Calculated properties

crystal	space group	system	functional	remark	result	experimental value
SnGe3Si2N8	Pm, No. 6	uniaxial [100] strain of +2.4%	PBEsol	-	lattice constant a 8.218 Å; lattice constant b 3.068 Å; lattice constant c 8.023 Å; density 4.811 g/cm³; mean distance to the nearest neighbour 1.802 Å; shortest distance from Si to its first shell of neighbours 1.739 Å	-
CsBr2Cl	P4/mmm, No. 123	-	GW (G₀W₀@PBE)	doubtful: the step to a band edge, which was taken from another method's bands, may not hold here	calculated smallest direct gap 3.707 eV	-
InGa4Sb5	Cm, No. 8	-	PET-OMat-S (machine-learned potential)	-	energy of formation -0.1 eV per atom	-
Cs3BrI2	C2/m	at 1.5 GPa	PBE+D3(BJ)	-	mean electron mass 0.29 electron masses	-
LaYTi2O6	P4/mmm, No. 123	pressurized to 9 GPa	PBEsol	-	volume 11 Å³ per atom	-
AgAuPdSn	Pm, No. 6	-	PET-OMat-S (machine-learned potential)	without LO-TO splitting	top optical phonon 156 cm⁻¹	-
Ge2SiN4	Pm, No. 6	uniaxial [010] strain of +2%	LDA	-	energy relative to the unstrained cell 5.718 meV/atom; uniaxial stress, positive in tension 8.005 GPa	-
R8 Si	R-3, No. 148	-	revPBE	-	volume 18 Å³ per atom	Si (Fd-3m): volume 20.02 Å³/atom (298 K, diffraction)